Calculated properties

Al2HfN3 (P63/mmc) / DFT-r2SCAN / ΔEf: -1.49 eV/atom
Ti₃Ga₂ (I4/mmm) / DFT-r2SCAN / shear modulus G: 67 GPa / Young's modulus: 170 GPa
Y3BO3N2 (R3m) / DFT-r2SCAN / computed electronic band gap: 3.63 eV
Ho₂Cr₂O₇ (P1) / r2SCAN+U / ΔEf: -2.99 eV/atom
K₂SiC₂₃N(PF₆)F₆ (P1) / DFT-HSE06 / computed Eg^dir: 0.34 eV
MnScThO5 (Pbam) / r2SCAN+U / computed Eg^dir: 1.54 eV
Mg₂Ti(CN₂)N₂ (P6₃/mmc) / r2SCAN+rVV10 / ΔEf: -1.18 eV/atom
Be6Al2O9 (P-31m) / DFT-r2SCAN / magnetic moment: 0.00 μB per atom
CaMnBeP2 (P3m1) / DFT-r2SCAN / spin-spiral energy gain over the lowest collinear state: 18.3 meV per magnetic atom / spin rotation per unit length along the spiral propagation direction: 616 ° per nm / spin-spiral period length 2π/q: 6 Å / deviation from collinearity of the nearest mutually rotated spins in the spin spiral: 60 degrees
CuMnSBr (Pmn2₁) / r2SCAN+U+rVV10 / bulk modulus: 53 GPa
Ti2BC (C2/m), pH: 7 / a Pourbaix diagram (r2SCAN, with tabulated energies of ions and oxides) / Pourbaix decomposition energy at pH 7 and 1.23 V: 6.42 eV/atom / fraction of non-O, non-H atoms dissolved or released as gas at pH 7 and 1.23 V: 50 % / volume ratio of oxygen-containing solid products to the parent phase at pH 7 and 1.23 V: 1.5
Mg₃Sc₂Te₆ (Cm) / r2SCAN+rVV10 / ΔEf: -1.13 eV/atom